orthorhombic IrGe [No. 62], at a pressure of 3 GPa; DFT (r2SCAN); a-axis lattice constant 5.563 angstrom; unit-cell parameter b 3.552 angstrom; c 6.248 angstrom; ρ_calc 14.25 g/cm3; mean nearest-neighbour (NN) spacing 2.476 angstrom; shortest Ge–X distance (X in the first shell) 2.476 angstrom [expt.: IrGe (orthorhombic MnP-type, Pnma): a = 5.605, b = 3.484, c = 6.296 Å (Pnma setting, single crystal X-ray diffraction, on the paper's own axes)]
NiCl2, sheet; DFT-PBEsol; magnetization M 0.67 Bohr magnetons per atom
Au3NbSe3Te [R3m]; DFT-PBEsol (remark: without LO-TO splitting); highest optical phonon frequency at Γ 271 cm-1
Sr2SnO4 [P42/ncm]; DFT (r2SCAN); a-axis lattice constant 5.781 angstrom; c 12.54 angstrom; ρ_calc 5.676 g/cm3; mean nearest-neighbour (NN) spacing 2.159 angstrom; shortest O–X distance (X in the first shell) 2.044 angstrom; maximum first-shell bond length around oxygen 2.067 angstrom
orthorhombic MnCo4MgAl2 [No. 47]; PET-OMat-S (machine-learned potential); lowest Γ-point phonon frequency excluding acoustic modes (imaginary reported as negative) 108.6 cm-1
monoclinic Pb5S2SeTe2 [No. 12]; DFT (r2SCAN) (remark: doubtful); conduction-band effective mass 0.16 mₑ
Hf3Te2Se [R32]; optPBE-vdW; K_0 105 GPa
β-SnSe [No. 63], at a pressure of 2 GPa; r2SCAN+rVV10; maximum first-shell bond length around selenium 2.970 angstrom; relative volume change -4.673 %
tetragonal SrCuMnGe2 [No. 119], [001] axis strained uniaxially by +3%; DFT-PBEsol; density of states N(E) averaged over approximately E_F ± 0.2 eV 0.550 states/eV per atom; spin polarization P close to the Fermi level -4.72 %; largest atomic spin magnetic moment 3.148 Bohr magnetons; magneto-crystalline anisotropy energy per atom (positive values indicate an easy axis) -0.011 meV per atom; uniaxial magnetocrystalline anisotropy constant K_u (positive for easy axis) -0.096 MJ/m³; orbital magnetic moment of the most magnetic element 0.013 Bohr magnetons
rhombohedral CsAlS2 [No. 166]; MACE-MPA-0 (machine-learned potential); lowest Γ-point phonon frequency excluding acoustic modes (imaginary reported as negative) 76.23 cm-1
cubic ReFe2Si [No. 225]; DFT (LDA); magnetization M 0.62 Bohr magnetons per atom
Rb2UO4 [Cmmm]; SevenNet-l3i5 (machine-learned potential); K_0 32 GPa
BaCaZnP2 [Cmc21]; hybrid DFT (HSE06) (remark: doubtful: it includes the strain energy of another functional's geometry); E_f -1.08 eV/atom
Pb3Hg2S4Te [R3m], at 6 GPa; DFT-PBEsol; density of states N(E) averaged over approximately E_F ± 0.2 eV 0.109 states/eV per atom
tetragonal Na2HCl [No. 123]; DFT-PBEsol; lowest Γ-point phonon frequency excluding acoustic modes (imaginary reported as negative) -49.42 cm-1; average high-frequency dielectric constant 2.828; isotropically averaged refractive index n(λ → ∞) 1.682; linear birefringence (e-ray index minus o-ray index) -0.013
orthorhombic Ba4Zn3Al [No. 25], shear strain of +1.5% between the [100] and [001] directions; BEEF-vdW; density of states N(E) averaged over approximately E_F ± 0.2 eV 0.807 states/eV per atom
Ag2In2STe3 [C2], at 1.5 GPa; hybrid DFT (HSE06); maximum first-shell bond length around silver 2.806 angstrom; relative volume change -3.214 %
DyCuPb [F-43m]; DFT-PBEsol; lowest Γ-point phonon frequency excluding acoustic modes (imaginary reported as negative) 121.9 cm-1
rhombohedral Sc4Co2NiZn [No. 166]; DFT (r2SCAN); K_0 112 GPa
C3NH5I, freestanding sheet, fixed C3NH5Br cell; DFT-PBEsol (remark: doubtful); harmonic mean of the directional hole effective masses 2.064 mₑ
monoclinic C4H6N2S3 [No. 14]; DFT (LDA) (remark: doubtful: it includes the strain energy of another functional's geometry); E_f -0.09 eV/atom
monoclinic Mg5S2SeTe2 [No. 8]; DFT (r2SCAN); computed smallest valence-to-conduction band gap at the same k-point 2.640 eV
cubic Mn4FeRu3Ni4Ga4 [No. 215], [111] axis strained uniaxially by +1.5%; DFT (r2SCAN) (remark: doubtful); density of states N(E) averaged over approximately E_F ± 0.4 eV 0.523 states/eV per atom; spin polarization P close to the Fermi level 60.51 %; ΔE vs. the undeformed cell 2.626 meV per atom
hexagonal UPt4B [No. 191]; rMS-RPBEl (remark: doubtful: the cells may be in different spin or electronic states, so their differences needn't come from the stated change); density of states N(E) averaged over approximately E_F ± 0.4 eV 1.126 states/eV per atom; spin polarization P close to the Fermi level 70.34 %; largest atomic spin magnetic moment 2.150 Bohr magnetons